Calculated properties

Cu2GeSTe3Zn (Cm, monoclinic) was studied in r2SCANh, where its volume equals 24.7 Å³/atom.

Within r2SCAN+rVV10, Sn5S6 (C2/m) is found to have a volume of 24.3 Å³/atom.

AlLu3O6 (R-3, rhombohedral) was studied in HSE06, where its volume equals 12.4 Å³/atom.

Within r2SCAN+U, BaCr2O6 (Cmcm, orthorhombic) is found to have a volume of 14.4 Å³/atom.

Within r²SCAN, Ba2ZnF6 (Cmce) is found to have a volume of 15.1 Å³/atom.

Within HSE06, In2Te8Zn5 (C2, monoclinic) is found to have a volume of 31.6 Å³/atom.

Within r²SCAN, Sr3AsP (P21/c) is found to have a volume of 32.0 Å³/atom.

Within r²SCAN, AuO2Pd (C2/m, monoclinic) (no spin) is found to have a volume of 13.6 Å³/atom.

thortveitite-type indium germanate (C2/m, monoclinic) was studied in r2SCAN+rVV10, where its volume equals 12.9 Å³/atom. Measurements on it find a volume of 12.73 Å³/atom (300 K, diffraction).

Fe3MnZr2 (R-3m, rhombohedral) was studied in r²SCAN, where its volume equals 15.1 Å³/atom.

Within HSE06+D3, SmAlH6 (R-3m) is found to have a volume of 8.5 Å³/atom.

Within r2SCAN+rVV10, inverse spinel magnesium indium sulfide (Imma, orthorhombic) is found to have a volume of 22.0 Å³/atom. Experimentally, MgIn2S4 (Fd-3m) has a volume of 21.80 Å³/atom (diffraction).

OSb2Se2 (P4/nmm, tetragonal) was studied in HSE06+D3, where its volume equals 20.9 Å³/atom.

Within r2SCAN+rVV10, As2BaCu4 (R-3m, rhombohedral) is found to have a volume of 17.6 Å³/atom. Experiment gives it a volume of 18.09 Å³/atom (diffraction).

Within r²SCAN, PtY2 (Pnma, orthorhombic) is found to have a volume of 25.2 Å³/atom.

Within HSE06, BaC2Ca2F2O6 (Cmcm, orthorhombic) is found to have a volume of 13.4 Å³/atom. Experimentally, it has a volume of 13.27 Å³/atom (diffraction).

Within r²SCAN, Cu4DyZn2 (I4/mmm, tetragonal) is found to have a volume of 14.3 Å³/atom.

PbSe (lead selenide) (Cmcm, orthorhombic) was studied in r2SCAN+rVV10, where its volume equals 28.4 Å³/atom. Experiment gives PbSe (Fm-3m) a volume of 28.45 Å³/atom (120 K, diffraction).

Within r²SCAN, hcp gadolinium (P6_3/mmc, hexagonal) is found to have a volume of 33.9 Å³/atom. Experiment gives it a volume of 33.10 Å³/atom (diffraction).

CsTlNiF6 (Imma) was studied in r2SCAN+U, where its volume equals 17.6 Å³/atom.

Within r²SCAN, Al2MgN4Si (I-42m, tetragonal) is found to have a volume of 10.5 Å³/atom.

orthorhombic silicon disulfide (Ibam, orthorhombic) was studied in r2SCAN+rVV10, where its volume equals 24.3 Å³/atom. Experimentally, SiS2 (Ibam) has a volume of 24.96 Å³/atom (diffraction).

NSb3Zr5 (P6_3/mcm, hexagonal) was studied in r²SCAN, where its volume equals 19.7 Å³/atom.

Within r2SCAN+rVV10, CdRbScTe3 (Cmcm, orthorhombic) is found to have a volume of 33.2 Å³/atom.